- tetragonal HfTi2O6 (P4_2/mnm): r2SCAN calculated bandgap energy 2.54 eV
- orthorhombic Ni2NbSi (Cmcm): r2SCAN net magnetic moment μ 0.00 μB/atom
- rhombohedral Bi2Sb2Te3 (R-3m): r2SCAN+rVV10 net magnetic moment μ 0.00 μB/atom
- BeSn2N2 (P63/mmc): r2SCAN+rVV10 atomic volume 18.0 Å³/atom
- tetragonal MnFeAl4 (P4/mmm): r2SCAN incompressibility 116 GPa
- monoclinic MgB2O4 (P2_1/c): diffusion Monte Carlo on cohesion (with LDA's fixed nodes) E_coh (DMC) 6.30 eV atom⁻¹
- Li4O(O2) (P63mc): r2SCAN net magnetic moment μ 0.00 μB/atom
- monoclinic YMo5 (P2_1/m): r2SCAN (remark: the magnetic order is undecided) net magnetic moment μ 0.05 μB/atom
- Li2Sc3P3S (R3m): r2SCAN enthalpy of formation -1.58 eV atom⁻¹
- monoclinic FeGaO3 (Cm): r2SCAN+U mass density 5.31 g/cm³, energy relative to the most stable decomposition products 24 meV atom⁻¹ [experiment: FeGaO3 (orthorhombic, Pna21): density = 5.53 g/cm³ (single crystal, X-ray density, Ga(2-x)Fe(x)O3 with x near 1, X-ray diffraction)]
- tetragonal Ga4AlAs5 (I-4m2): r2SCAN enthalpy of formation -0.49 eV atom⁻¹
- tetragonal LuScRuAu (P4/nmm): PBEsol net magnetic moment μ 0.00 μB/atom
- rhombohedral LiHgTe2 (R-3m): r2SCAN+rVV10 atomic volume 25.5 Å³/atom
- MnS (P4/nmm): HSE06 atomic volume 22.5 Å³/atom [experiment: MnS (F-43m): volume = 21.95 Å³/atom (diffraction)]
- trigonal Cu3FeSc3RhO9 (P3m1): r2SCAN+U site magnetic moment (max.) 3.75 μB, J_s 0.00 T, ferromagnetic stabilization energy relative to the lowest competing magnetic order -264 meV per magnetic atom
- SbSiTe4 (P-1): r2SCAN+rVV10 net magnetic moment μ 0.00 μB/atom